B1 hafnium nitride by GGA-PBEsol => density of states within about 0.2 eV of the Fermi level 0.297 states/eV per atom, mean Fermi velocity 11.08 10⁵ m/s, shear modulus (Hill average) 172.6 GPa, Young's modulus (Hill average) 433.0 GPa, elastic constant C11 656.1 GPa, elastic constant C12 112.3 GPa; vs experimental value: shear modulus = 174 GPa (rock salt), Young's modulus = 420 GPa (ceramic, 298 K, stoichiometric, porosity unknown), C11 = 679 GPa (295 K, neutron scattering), C12 = 119 GPa (295 K, neutron scattering)
Mg6MnAs2 in P-62m, +0.75% uniaxial strain along [0001] by GGA-PBEsol => density of states within about 0.2 eV of the Fermi level 0.597 states/eV per atom, spin polarisation near the Fermi level -49.54 %, largest spin moment on one atom 3.400 μB, magnetocrystalline anisotropy (positive for an easy axis) 0.000 meV/atom, magnetocrystalline anisotropy per volume (positive for an easy axis) -0.001 MJ/m³, orbital moment of the most magnetic element 0.032 μB
monoclinic Co1 Fe2 Mn1 Ni2 in P2/m, No. 10, in the MnCoPt2Ni2 lattice by BLYP => density of states within about 0.2 eV of the Fermi level 1.132 states/eV per atom, spin polarisation near the Fermi level -51.00 %, largest spin moment on one atom 3.189 μB
PtNb2S4Se2 in C2/m, -1.2% biaxial strain in the (010) plane by rVV10 => density of states within about 0.2 eV of the Fermi level 0.188 states/eV per atom, energy relative to the unstrained cell 2.196 meV/atom, mean in-plane stress, positive in tension -1.452 GPa
orthorhombic Fe2 Ga1 Ge1 Mn4 in Pmmm, No. 47 by r²SCAN (remark: doubtful: the average over energy may be far from the value at the Fermi level itself, and can even change the other way) => density of states within about 0.2 eV of the Fermi level 0.735 states/eV per atom
tetragonal Ni1 Pd1 Sn2 in P4mm, No. 99, +1.5% biaxial strain parallel to (001) by GGA-PBEsol => density of states within about 0.2 eV of the Fermi level 0.383 states/eV per atom, mean Fermi velocity 6.037 10⁵ m/s, energy relative to the unstrained cell 4.921 meV/atom, mean in-plane stress, positive in tension 2.948 GPa
HfCrN in P4/nmm by r²SCAN => density of states within about 0.2 eV of the Fermi level 0.491 states/eV per atom
tetragonal Rh1 Ti2 in I4/mmm, No. 139, uniaxial strain ε = +3% along [001] by BLYP => density of states within about 0.2 eV of the Fermi level 0.498 states/eV per atom, mean Fermi velocity 4.056 10⁵ m/s
tetragonal Al1 Ge4 La2 Li3 in P-4m2, No. 115, in the La2Li3AlSn4 lattice by SCAN+rVV10 => density of states within about 0.2 eV of the Fermi level 0.128 states/eV per atom
tetragonal Co1 Pd4 Zn1 in P4/mmm, No. 123, under an applied pressure of 3 GPa by v2-sregTM => density of states within about 0.2 eV of the Fermi level 0.656 states/eV per atom, spin polarisation near the Fermi level -46.63 %, largest spin moment on one atom 2.065 μB
B20 NiSi in P213, +4.5% shear strain between [001] and [110] by GGA-PBEsol => density of states within about 0.2 eV of the Fermi level 0.335 states/eV per atom, energy relative to the unstrained cell 5.269 meV/atom, shear stress 3.135 GPa
HfTaS2Se2, sheet by GGA-PBEsol => density of states within about 0.2 eV of the Fermi level 0.320 states/eV per atom
ScCrC2 in P4/nmm by r²SCAN => density of states within about 0.2 eV of the Fermi level 0.465 states/eV per atom, shear modulus (Hill average) 95.87 GPa, Young's modulus (Hill average) 249.3 GPa, elastic constant C11 303.8 GPa, elastic constant C12 210.3 GPa, elastic constant C13 90.03 GPa
Y3PdIn5 in P-62m, +1.5% uniaxial strain along [1-100], other dimensions held by HSE => density of states within about 0.2 eV of the Fermi level 0.253 states/eV per atom, energy relative to the unstrained cell 2.140 meV/atom, uniaxial stress, positive in tension 1.867 GPa
V5Ga4 in I4/mmm, +1.5% biaxial strain in the (001) plane by r²SCAN => density of states within about 0.2 eV of the Fermi level 0.487 states/eV per atom, energy relative to the unstrained cell 3.291 meV/atom, mean in-plane stress, positive in tension 2.526 GPa
monoclinic Ag3 Pd2 Sn1 in C2, No. 5, under an applied pressure of 2.5 GPa by TM => density of states within about 0.2 eV of the Fermi level 0.344 states/eV per atom
tetragonal Ba1 Co1 P2 V1 in I-4m2, No. 119 by HSE (remark: doubtful) => density of states within about 0.2 eV of the Fermi level 0.176 states/eV per atom, largest spin moment on one atom 1.915 μB
cubic Cl6 Cs2 Na1 Ti1 in Fm-3m, No. 225 by SOGGA11 (remark: doubtful: the average over energy may be far from the value at the Fermi level itself, and can even change the other way) => density of states within about 0.2 eV of the Fermi level 0.828 states/eV per atom
Ti3MoAl2 in P4/mmm, at 8 GPa by GGA-PBEsol => density of states within about 0.2 eV of the Fermi level 0.634 states/eV per atom
Co6BGa2 in P-62m, no spin by LDA => density of states within about 0.2 eV of the Fermi level 1.766 states/eV per atom
rhombohedral C3 Hf2 Nb2 in R3m, No. 160, in the Cr2Hf2C3 lattice by SG4 => density of states within about 0.2 eV of the Fermi level 0.411 states/eV per atom
tetragonal Nb4N3, uniaxial strain ε = +1.5% along [110] by MS2 => density of states within about 0.2 eV of the Fermi level 0.393 states/eV per atom
monoclinic Ag2 Ba1 S1 Se3 Sn1 in Cm, No. 8 by LDA => density of states within about 0.2 eV of the Fermi level 0.030 states/eV per atom
tetragonal C1 Mn2 Sn2 Zr2 in I4/mmm, No. 139, in the Mn2Zr2CGe2 lattice by LDA => density of states within about 0.2 eV of the Fermi level 0.709 states/eV per atom, spin polarisation near the Fermi level -14.87 %, largest spin moment on one atom 0.671 μB, magnetocrystalline anisotropy (positive for an easy axis) 0.006 meV/atom, magnetocrystalline anisotropy per volume (positive for an easy axis) 0.066 MJ/m³, orbital moment of the most magnetic element 0.009 μB